DFT results

1. Pt3ZnPbSb in Cm: HSE06 computed band gap 0.00 eV
2. LiZrPdAl in P4/nmm: HSE06 computed band gap 0.00 eV
3. Mg2Cd5Se7 in R3m: r²SCAN+rVV10 computed band gap 1.36 eV
4. KCdCl2Br in P4/mmm: HSE06 computed band gap 2.67 eV
5. C8H24In2N2 in P2_1/c: HSE06+D3 computed band gap 5.50 eV
6. TeAsI in C2/m: r²SCAN+D3(BJ) computed band gap 0.66 eV
7. Zr3Se in Cmcm: r²SCAN-L computed band gap 0.00 eV
8. Nb4Pd3 in P6/mmm: LDA computed band gap 0.00 eV
9. InGaS3 in P6_1, at a pressure of 3 GPa: HSE06 computed band gap 3.38 eV [expt.: InGaS3 (P61) at ambient pressure: band gap 2.73 eV (imaging spectroscopic ellipsometry)]
10. hexagonal delafossite YCuO2, (10-10) plane strained biaxially by +1.2%: evGW0@r²SCAN computed band gap 3.92 eV [expt.: unstrained YCuO2 (phase not stated): optical gap 3.5 eV]
11. Y2PdAu3Ga4 in P-4m2, in the Y2PdCu3Ga4 lattice: HSE06 computed band gap 0.00 eV
12. CuBiW2O8 in P1, at a pressure of 10 GPa: sX-LDA computed band gap 1.36 eV [expt.: CuBiW2O8 (P1) at ambient pressure: band gap 1.97 eV (powder, band-edge photoluminescence)]